First-principles data

Cs4PbCTe [R3m] by WC => CBM effective mass 1.62 m_0
defect chalcopyrite CdIn2Te4 by DFT (r2SCAN) => hole effective mass mh* harmonically averaged over directions 0.260 m_0
ordered Hf0.5Zr0.5O2 [P21/c] by DFT (PBEsol) => calculated Eg^dir 3.678 eV
PdSb (palladium antimonide) [Fm-3m] by LAK => average DOS within approximately ±0.2 eV of the Fermi level 0.545 states/eV per atom, mean magnitude of the group velocity on the Fermi surface 10.64 10⁵ m/s, energy per atom referenced to the P63/mmc structure 198.6 meV/atom
Pu2C3-type La2C3 by SCAN => average DOS within approximately ±0.4 eV of the Fermi level 0.594 states/eV per atom
monoclinic Ag2CO3, (100) plane strained biaxially by +3% by DFT (PBEsol) => calculated energy band gap 0.38 eV; vs measured: unstrained Ag2CO3 (monoclinic, P21/m): band gap 2.5 eV
wurtzite ZnTe [P63mc] by Stillinger-Weber (force field) => volume per atom 28.4 Å³/atom; vs measured: volume 27.59 Å³/atom (diffraction)
wurtzite InP by DFT (PBE) => G_VRH 30.94 GPa, E_Hill 79.10 GPa, stiffness matrix element C11 104.5 GPa, stiffness matrix element C12 42.27 GPa, stiffness matrix element C13 30.57 GPa; vs measured: InP (F-43m): shear modulus 33 GPa, Young's modulus 89 GPa
CSi11 [Pmm2] by DFT (r2SCAN) => volume per atom 18.2 Å³/atom
TaIrO4 (tantalum iridium oxide) [P21/c] by MACE-MPA-0 (machine-learned potential) => volume per atom 10.6 Å³/atom
PbSrHf2O6 (lead strontium hafnium oxide) [Pmm2], +2.25% shear, axes [010] and [100] by DFT (PBE) (remark: doubtful) => hole effective mass mh* harmonically averaged over directions 1.734 m_0
MnCoTe2S2 [Pm], +3.6% biaxial strain in the (001) plane by DFT (PBE) (remark: doubtful) => longest S–X distance (X = first-shell neighbor) 2.890 Å, out-of-plane strain ε⊥ for the (001) orientation -1.112 %
Co3PO7 [R3m] by PBE+U => cell length a 7.945 Å, cell length c 6.862 Å
SrCaTiSnO6 [Pmm2] by DFT (r2SCAN) (remark: doubtful) => hole effective mass mh* harmonically averaged over directions 1.246 m_0
CuAu-ordered GaSb0.5As0.5, (001) plane strained biaxially by +0.5% by DFT (PBE) => out-of-plane strain ε⊥ for the (001) orientation -0.415 %
Ni6In2BiSb (nickel indium bismuth antimonide) [Pmm2], (100) plane strained biaxially by -0.5% by DFT (r2SCAN) => volume per atom 15.7 Å³/atom